Simulation summary

K2AuSb [Cmcm] / r²SCAN / theoretical density: 4.85 g/cm3 / energy above the lowest-energy combination of other phases: -43 meV/atom / E_coh: 2.53 eV per atom
Y2PbS [I41/amd] / r²SCAN / V/N: 26.4 Å3/atom
4H-GaSe, point defect Zn_Ga / the study of a defect (r2SCAN+rVV10, against HSE06's band edges) / formation energy of the dopant with the Fermi level at midgap: 0.30 eV
BaSr2O3 [P-3m1], point defect Cu_i / the study of a defect (r2SCAN, against HSE06's band edges) / ΔEf of the defect at midgap under optimal growth conditions for its formation: 2.53 eV / interstitial formation energy at mid-gap (elemental reference): 2.53 eV
AgMg2AlSe4 [Pmn21] / an optimally tuned hybrid (PBE-based) / tuned fraction of short-range exact exchange: 38.3 % / ⟨r²⟩ − ⟨r⟩² of the Wannier function used for tuning: 2.52 Å²
CsGaS2-mC16 [C2/c], gap: HSE06, wavelength: 589, thickness: 500 / r2SCAN with independent particles and HSE06's gap / difference in optical absorption threshold between polarizations: 0.15 eV / α(589 nm): 0.00 per μm / theoretical maximum solar cell efficiency for a film 500 nm thick: 0.0 % / high-frequency dielectric constant ε∞ in the independent-particle approximation: 3.83 / V-number: 23.2
SrCa2Ti2O7 [I4/mmm], (100) surface / r²SCAN / E_surf: 1.12 J/m²
Cu2GaAlS4 [I-4], interstitial Mn / r2SCAN, against HSE06's band edges / donor CTL below the CB minimum: 0.61 eV / min(ET − EV, EC − ET) for the deepest defect level: 0.61 eV
Fe5Pt4 [I4/mmm], (109) surface plane / r²SCAN / E_surf: 1.85 J/m²
B20 TcSi / r²SCAN / bulk modulus B0: 242 GPa
Mn5Co6Al [Cmmm] / r²SCAN / bulk modulus B0: 204 GPa
monoclinic MgWO4 / HSE06 / theoretical smallest direct band-gap energy Eg,dir: 4.94 eV / theoretical Eg (with SOC): 4.86 eV; vs experimental value: band gap = 4.06 eV (wolframite, monoclinic)